Calculated properties

At the LDA level, an atomically thin sheet of Mo$_{3}$S$_{2}$Se$_{4}$ (Cm) (2 layers) (remark: doubtful) shows an ionization energy of 5.07 eV.
According to r²SCAN, Nb substituting for Mo in VMo2CrN4 (P-6m2) (1 in 8) has a substitution energy of -1.17 eV.
At the r²SCAN level, a neutral N vacancy (site 2 of 4) in InGaN$_{2}$ (Cc) (32-atom cell, from the pure elements) shows a formation energy of 3.11 eV.
At the GGA-PBEsol level, a neutral Na vacancy in NaMnCl3 (R-3) (30-atom cell) shows a net spin moment of the cell of 29 μB and a largest spin moment on one atom of 4.441 μB.
At the BEEF-vdW level, Cu$_{2}$ZnHg$_{3}$B$_{2}$Se$_{8}$ (C2) (remark: doubtful: it includes the strain energy of another functional's geometry) shows an energy of mixing from CuHg2BSe4 and CuZn2BSe4 in the I-4 structure of -0.774 meV/atom.
At the HSE06+D3(BJ) level, an atomically thin sheet of SnTiNb$_{2}$S$_{8}$ (C2) (2 layers) shows an ionization energy of 6.26 eV.
At the HSE06 level, the PtZn$_{3}$ (100) surface (I4/mmm) (9.5 Å film) shows a calculated band gap of 0.00 eV.
At the LDA level, the Sc$_{2}$TiMnSi$_{2}$ (001) surface (P-4m2) (14.1 Å film) (remark: doubtful: it includes the strain energy of another functional's geometry) shows a surface energy of 1.27 J/m².
At the HSE06 level, an Y substitutional on Ru in layered perovskite Sr$_{2}$RuO$_{4}$ (1 in 5) shows a density of states within about 0.4 eV of the Fermi level of 0.246 states/eV per atom.
According to PET-MAD-S 1.6 (machine-learned potential), a neutral C vacancy in Nb2CuC (P63/mmc) (32-atom cell, from the pure elements) has a formation energy of 2.65 eV.
At the r²SCAN+SOC level, the (100) surface of La4InTe3 (I4/mmm) (9.6 Å film) shows a density of states within about 0.2 eV of the Fermi level of 0.468 states/eV per atom.
According to r²SCAN, the YIr$_{2}$O$_{6}$ (11-20) surface (P-31m) (5.2 Å film) (remark: not the ground state) has a mean distance to the nearest neighbour of 1.933 Å, a distance between the film's outermost nuclei of 4.404 Å and a shortest distance between two atoms of 1.838 Å.
According to HSE06, the MgZn$_{4}$Se$_{4}$Te (010) surface (Imm2) (8.2 Å film) has an ionization energy of 6.00 eV.
At the HISS level, a Mn substitutional on Sb in CuSbSe (P2$_{1}$3) (1 in 8) shows a net spin moment of the cell of 4.837 μB and a largest spin moment on one atom of 4.664 μB.
According to GGA-PBEsol, the Ni3Sn-type Ni$_{3}$In (0001) surface (10.4 Å film) has a calculated band gap of 0.00 eV. Experimentally, bulk Ni3In (P63/mmc) has a band gap of 0 eV (a metal, no gap).
At the GGA-PBEsol level, the CoPt$_{5}$Cu$_{4}$ (101) surface (P4/mmm) (10.8 Å film) (remark: doubtful: the cells may differ in a second way, such as a distortion that only some of them made, so their differences needn't come from the stated change) shows a work function of 5.14 eV.
At the r²SCAN level, GeAs$_{2}$Te$_{4}$ (R-3m) shows a calculated smallest direct gap of 0.324 eV.
At the r²SCAN level, Hf$_{3}$InN (Cmcm) shows a density of states within about 0.4 eV of the Fermi level of 0.462 states/eV per atom.
According to rMS-RPBEl, ScZrN$_{2}$ (P4/mmm) (remark: doubtful) has a density of states within about 0.4 eV of the Fermi level of 0.225 states/eV per atom.
According to HISS, a Tl substitutional on Pb in a sheet of PbZnSeTe (1 in 9) has a calculated widest gap near the Fermi level of 1.337 eV and a largest spin moment on one atom of 0.160 μB.
According to vdW-DF3-opt1, a Se substitutional on N (next to 4 W) in TaWN$_{2}$ (P3m1) (25% Se) has a density of states within about 0.4 eV of the Fermi level of 0.441 states/eV per atom.
According to GGA-PBEsol, Y$_{3}$Cu$_{2}$In$_{3}$ (P-62m) has a formation energy of -0.44 eV per atom.
According to BLYP, Ba$_{2}$CuF$_{6}$ (Cmce) has a largest spin moment on one atom of 0.677 μB.
According to r²SCAN, Hf$_{6}$CoGa$_{2}$ (P-62m) has a density of states within about 0.4 eV of the Fermi level of 0.932 states/eV per atom.